According to r2SCAN meta-GGA, orthorhombic InNb4Ti (space group Cmmm, no. 65) has a spin polarisation of the current, negative for the minority spin of 0.00 %, a lowest plasma frequency of any direction of 3.11 eV, a highest plasma frequency of any direction of 5.19 eV, a resistivity times mean free path of 12.6 10⁻¹⁶ Ω m², a resistivity times mean free path, along the best axis of 8.0 10⁻¹⁶ Ω m² and a resistivity times mean free path, along the worst axis of 20.7 10⁻¹⁶ Ω m².

In the lab, AlSb (F-43m) shows a volume of 28.86 Å³/atom (diffraction). According to HSEsol, AlSb (space group F-43m) has a volume of 28.8 Å³ per atom.

At the r2SCAN meta-GGA level, orthorhombic Ir2MgCa2 (space group Immm, no. 71) shows a shear modulus of 33 GPa and a Young's modulus of 87 GPa.

According to r²SCAN+rVV10, orthorhombic Zn2HgS3 (space group Fdd2, no. 43) has a formation energy of -0.71 eV per atom.

At the r2SCAN meta-GGA level, orthorhombic TiGe (space group Pnma, no. 62) shows a volume of 15.9 Å³ per atom.

At the r2SCAN meta-GGA level, cubic Pd20Y3P6 (space group Fm-3m, no. 225) shows a formation energy of -0.77 eV per atom.

According to r2SCAN meta-GGA, zincblende MgSe has a lattice thermal conductivity in its best direction at 300 K by the Boltzmann equation in r2SCAN of 26.86 W/(m K).

According to Boltzmann equation in the hybrid HSE06, rhombohedral TlGe3SbTe5 (space group R3m, no. 160) (temperature: 300) has a mean lattice thermal conductivity at 300 K by the Boltzmann equation in HSE06 of 0.74 W/(m K), a lattice thermal conductivity in its worst direction at 300 K by the Boltzmann equation in HSE06 of 0.38 W/(m K), a ratio of the best direction's lattice thermal conductivity to the worst's at 300 K by the Boltzmann equation in HSE06 of 2.40, a mean width of the phonons, as a share of their frequency, at 300 K by the Boltzmann equation in HSE06 of 4.87 % and a share of the lattice thermal conductivity that is tunnelling between modes at 300 K by the Boltzmann equation in HSE06 of 31.10 %.

At the r2SCAN meta-GGA level, hexagonal CuLiGe (space group P-6m2, no. 187) shows a formation energy of -0.19 eV per atom.

At the r2SCAN meta-GGA level, cubic Sn2Gd2O7 (space group Fd-3m, no. 227) shows a formation energy of -2.80 eV per atom.

Measurements on BiTlS2 (R-3m) find a band gap of 0.4 eV. At the HSE06 hybrid DFT level, rhombohedral BiTlS2 (space group R-3m, no. 166) shows a calculated band gap of 0.93 eV.

According to r²SCAN+rVV10, cubic InCa (space group Pm-3m, no. 221) has a net magnetic moment of 0.00 μB per atom.

According to r²SCAN+U, orthorhombic Mn2PrO5 (space group Pbam, no. 55) has a free path beyond which half of the heat is carried at 300 K by the Boltzmann equation in r2SCAN+U of 127.3 nm and a share of the heat-carrying phonons' scattering that is by four-phonon collisions at 300 K by the Boltzmann equation in r2SCAN+U of 2.0 %.

At the AMSET without the carriers' screening of phonons (r²SCAN's bands fitted to HSE06's, with spin-orbit coupling) level, tetragonal GaCuSr2O3S (space group P4/nmm, no. 129) shows a share of polar phonons in the pure crystal's scattering of holes at 600 K of 91 %, a ratio of the best axis's peak power factor with holes at 600 K by AMSET to the worst axis's at that doping of 1000, a peak power factor with holes at 600 K by AMSET along the best axis of 4.6 μW/(cm K²), a conductivity with 10¹⁹ holes per cm³ at 600 K by AMSET of 5 S/cm and a mobility with 10¹⁹ holes per cm³ at 600 K by AMSET of 3 cm²/(V s).

According to r2SCAN meta-GGA, Ta5GeSi2 (space group I4/mcm) has a shear modulus of 138 GPa and a Young's modulus of 344 GPa.

At the r2SCAN meta-GGA level, rhombohedral Ga7Li2 (space group R3m, no. 160) shows a bulk modulus of 55 GPa.

At the the Boltzmann equation for a metal (on r²SCAN's electron-phonon coupling, with PBEsol's spin-orbit correction) level, orthorhombic AlHf2Si (space group Amm2, no. 38) shows a mean free path of electrons at 300 K in r2SCAN, with any correction for spin-orbit coupling of 7.7 nm, a phonon-limited resistivity at 300 K of 19.99 μΩ cm, a resistivity at 300 K of a square wire 8 nm wide in r2SCAN, with any correction for spin-orbit coupling of 27.8 μΩ cm, a Drude lifetime of the electrons at 300 K in r2SCAN, with any correction for spin-orbit coupling of 13.8 fs, a ratio of the highest to the lowest resistivity by direction in r2SCAN, with any correction for spin-orbit coupling of 1.75 and a phonon-limited resistivity at 300 K along the best direction in r2SCAN, with any correction for spin-orbit coupling of 15.08 μΩ cm.

At the r2SCAN meta-GGA level, tetragonal PdNiGe (space group P4/nmm, no. 129) shows a product of λ and the phonons' mean square energy in r2SCAN, with any correction for spin-orbit coupling of 35 meV² and a logarithmic mean energy of the phonons that couple of 12.6 meV.

According to r²SCAN+DMFT at 600 K with a fixed double counting, paramagnetic, with an assumed rate for phonons, cubic Co7Mn (space group Fm-3m, no. 225) has a resistivity at 600 K by DMFT of 28 μΩ cm and a Seebeck coefficient at 600 K by DMFT of 10.1 μV/K.

At the HSE06 hybrid DFT level, cubic ordered Mg0.75Zn0.25Te (space group P-43m, no. 215) shows a calculated least direct gap of 2.82 eV and a calculated band gap with spin-orbit coupling of 2.53 eV.

According to r2SCAN meta-GGA, a (101)-oriented surface of orthorhombic Cd3Ni2La2 (space group Cmmm, no. 65) (ISPIN = 1) has a surface energy of 0.71 J/m².

According to r2SCAN meta-GGA, LiCd7 (space group Fm-3m) has a resistivity at 300 K of a square wire 8 nm wide in r2SCAN, with any correction for spin-orbit coupling of 23.4 μΩ cm, a Drude lifetime of the electrons at 300 K of 7.63 fs, a phonon-limited resistivity at 77 K by Ziman's formula in r2SCAN, with any correction for spin-orbit coupling of 2.32 μΩ cm, a plasma energy in r2SCAN of 7.81 eV, a rise of the phonon-limited resistivity with temperature at 300 K in r2SCAN, with any correction for spin-orbit coupling of 0.342 % per K and a ratio of the highest to the lowest resistivity by direction in r2SCAN, with any correction for spin-orbit coupling of 1.00.

At the r2SCAN meta-GGA level, rhombohedral V2Ta2BaO11 (space group R-3m, no. 166) shows a volume of 15.7 Å³ per atom.

At the r2SCAN meta-GGA level, Na5SiAs3 (space group P21/c) shows a lattice thermal conductivity in its best direction at 300 K by the Boltzmann equation in r2SCAN of 0.78 W/(m K).